Simulation summary

zircon-type YbAsO$_{4}$ by HSE12 (remark: 4f levels left out) => computed band gap 6.55 eV
orthorhombic HgO by MS1 => electron effective mass 1.04 m_e
TiN [P63/mmc], at 1.5 GPa by r²SCAN => volume 9.8 Å³/atom [expt.: TiN (Fm-3m) at ambient pressure: volume 9.51 Å³/atom (diffraction)]
Nb$_{3}$TiSi$_{2}$Sn$_{2}$ [P$\bar{6}$m2, #187] by M06-SX (remark: doubtful: it includes the strain energy of another functional's geometry) => energy relative to the P3m1 order 0.115 meV/atom
palladium iron telluride PdFe$_{2}$Te$_{4}$ [C2/m, #12], udud magnetic order by r²SCAN => magnetic moment 0.00 μB/atom
zirconium platinum silicide ZrPtSi [P$\bar{6}$2m, #189] by PBEsol (remark: without LO-TO splitting) => highest zone-center phonon 369 cm-1
C10H10Fe [P21/c], at 4 GPa by rVV10 => volume 7.5 Å³/atom
HfLaNO$_{2}$ [Pmma, #51], 7.5 GPa by MACE-MPA-0+D3(BJ) (machine-learned potential) => volume 13.4 Å³/atom